Calculated properties

At the MACE-MPA-0+D3(BJ) (machine-learned potential) level, La6IrO12 (space group R-3) (under uniaxial strain of +1.6% in the [0001] direction) shows a volume of 16 A^3/atom. According to r2SCAN meta-GGA, La2Pd2PNO2 (space group P4mm) (remark: doubtful: this method may have relaxed the cell to another structure than the given one) has a density of states within about 0.2 eV of the Fermi energy of 0.174 states/eV per atom. According to PET-OMat-S (machine-learned potential), Ba2Ni2Pt (space group P-3m1) has a formation enthalpy of -0.3 eV atom⁻¹. At the MACE-MPA-0 (machine-learned potential) level, Sb2Te3 (space group P21/m) (remark: without LO-TO splitting) shows a highest-frequency Γ mode without LO–TO splitting of 166 cm⁻¹. Experimentally, Sb2Te3 (rhombohedral layered tetradymite type, R-3m) has a highest zone-centre phonon of 165.3 cm⁻¹ (single crystal, 300 K, Raman spectroscopy). At the r2SCAN+D3(BJ) level, PdNb2S4Se2 (space group C2/m) (under uniaxial strain of +1% in the [010] direction) shows a volume of 20 A^3/atom. According to r2SCAN meta-GGA, As4Te3 (space group R-3m) has a lowest ω_opt(Γ) (< 0 if imaginary) of 21.14 cm⁻¹. At the vdW-DF3-opt1 level, ZrAgGa2 (space group P4/mmm) (under an applied pressure of 3 GPa) shows a density of states within about 0.2 eV of the Fermi energy of 0.353 states/eV per atom and a mean Fermi speed of 6.306 10⁵ m/s. According to HISS, PdSnSb2 (space group Cmmm) has a lowest ω_opt(Γ) (< 0 if imaginary) of 37.82 cm⁻¹.